Calculations on PtSnS₄ (P-3m1, no. 164) (at 2 gigapascals) with DFT-LDA yield a computed E_g of 0.5 eV.

Calculations on Ni₄PdCo (P2/m, no. 10) with HSE (remark: doubtful: it relaxed to a cell whose proportions differ from the given one's by over 8%) yield a volume of 12 Å³/atom.

Calculations on Mo₂TaCN₂ (Cm, no. 8) with r2SCAN-L yield a mean density of states in a window of roughly ±0.2 eV centred on E_F of 0.305 states/eV per atom.

With HISS, we obtain for VS₂ (R3m, no. 160) (-2.4% strain applied along the [1-100] axis) a magnetization M of 0.3 μB/atom.

With r²SCAN, we obtain for La₃O₄Br (P4/mmm, no. 123) a formation energy per atom of -3.5 eV atom⁻¹.

Calculations on Hg₃CuTi₄ (I4/mmm, no. 139) with HSE yield a computed E_g of 0.0 eV.

With HSE, we obtain for TaCo2Al (Fm-3m) (-2.25% biaxial strain in the (001) plane) a magnetization M of 0.5 μB/atom. When unstrained TaCo2Al (Fm-3m) is measured, the saturation moment per atom is 0.375 μB.

Calculations on In₆P₃Sb₂As (C2/m, no. 12) with HSE yield a formation energy per atom of 0.0 eV atom⁻¹.

With GGA-PBEsol, we obtain for Al₂InP₂Sb (Imm2, no. 44) a formation energy per atom of -0.3 eV atom⁻¹.

With GGA-PBEsol, we obtain for ordered YTe₀.₅S₀.₅ (P6₃/mmc, no. 194) a C33 of 140.5 GPa, a C44 of 74.68 GPa, a Poisson's ratio ν_H in the Hill approximation of 0.262, a polycrystalline longitudinal sound velocity of 5.019 km s⁻¹, a transverse elastic wave velocity in the polycrystal of 2.850 km s⁻¹ and a Debye temperature from elastic constants of 327.5 K.

With GGA-PBEsol, we obtain for Cu₂AgAsSe₄ (Pmn2₁, no. 31) (lattice fixed to that of AgCu₂AsS₄) an average distance from each atom to its closest neighbor of 2.548 Å and a ⟨d⟩ from the Se site to its 4 NNs of 2.591 Å.

Calculations on BaC₂ (C2/m, no. 12) with PET-MAD-S 1.6+D3(BJ) (machine-learned potential) (remark: without LO-TO splitting) yield an ω_max(Γ) of 1908 cm-1. Measurements on BaC2 (I4/mmm) find a highest zone-centre phonon of 1832 cm⁻¹ (powder).

Calculations on Ni₈CrV (P4/m, no. 83) with GGA-PBEsol yield a computed E_g of 0.0 eV.

With GGA-PBEsol, we obtain for Ru2RhNi (P2/m) a polycrystalline longitudinal sound velocity of 6.662 km s⁻¹, a transverse elastic wave velocity in the polycrystal of 3.764 km s⁻¹ and a Debye temperature from elastic constants of 533.2 K.

Calculations on L10 PdMn (P4/mmm, no. 123) with r2SCAN+SOC yield a mean density of states in a window of roughly ±0.4 eV centred on E_F of 0.326 states/eV per atom, a maximum local spin moment of 4.135 Bohr magnetons and a largest orbital moment magnitude on any atom of 0.005 Bohr magnetons. When PdMn (CuAuI type, P4/mmm) is measured, the ordered moment is 4.4 μB (for Mn, 298 K, neutron diffraction).

With HSE, we obtain for Al₂CuSc (P4/mmm, no. 123) a formation energy per atom of -0.4 eV atom⁻¹.

Calculations on ScNi₂Ge₂ (I4/mmm, no. 139) with GGA-PBEsol yield a volume of 15 Å³/atom.

Calculations on SnGa₂Ni₂ (P-3m1, no. 164) with r²SCAN yield a computed E_g of 0.0 eV.

Calculations on TlScGeI₆ (P312, no. 149) with GGA-PBEsol yield a volume of 40 Å³/atom.

With HSE, we obtain for Al₂CO (P-4m2, no. 115) a computed E_g of 1.9 eV.

Calculations on Cu₂AgMo (Pmm2, no. 25) with PET-OMAD-S (machine-learned potential) yield a formation energy per atom of 0.4 eV atom⁻¹.

With r²SCAN, we obtain for ZnNa₄As₂ (R-3m, no. 166) ((0001)-plane biaxial strain: -2.4%, cell clamped out of plane) an energy relative to the unstrained structure of 5.947 meV/atom and an avg. in-plane stress (+ = tension) of -1.572 GPa.

With B1WC, we obtain for CdGeP₂ chalcopyrite a computed E_g of 1.7 eV. Measurements on it find a band gap of 1.8 eV (0 K).

Calculations on TaCo₂Si₂ (I4/mmm, no. 139) with AM05 yield a lowest Γ-point phonon frequency excluding acoustic modes (imaginary reported as negative) of 133.1 cm-1.

With optB88-vdW, we obtain for In₂BiGaS₆ (Cm, no. 8) a volume of 25 Å³/atom.

Calculations on 4H-GaSe (+1% strain applied along the [1-100] axis) with rVV10 yield a computed smallest direct gap of 0.254 eV. In the lab, GaSe (P63mc) shows a band gap of 3.0 eV (film, 2 layers, 77 K, scanning tunnelling spectroscopy).

With HSE, we obtain for ordered Hf₀.₂₅Zr₀.₇₅GaSb (I4mm, no. 107) a computed E_g of 0.0 eV.

With HISS, we obtain for RuV₂Ti (F-43m, no. 216) (at 9 gigapascals) a volume of 13 Å³/atom.

Calculations on ordered Cd₀.₇₅Zn₀.₂₅O (P-43m, no. 215) (+0.5% isotropic strain within the (110) plane) with GGA-PBEsol yield a volume of 15 Å³/atom.

With TASK, we obtain for chalcopyrite InAgTe₂ a computed E_g of 1.1 eV. Experimentally, InAgTe2 (I-42d) has a band gap of 0.96 eV (chalcopyrite).

Calculations on Zn₃Ir₃Mg₂ (Amm2, no. 38) with r2SCAN+SOC yield a mean density of states in a window of roughly ±0.2 eV centred on E_F of 0.469 states/eV per atom.

Calculations on Y4SbAs3 (Pm-3m) with WC (remark: doubtful: it includes the strain energy of another functional's geometry) yield an E_mix (ref. YSb and YAs, both Fm-3m) of 44.93 meV/atom.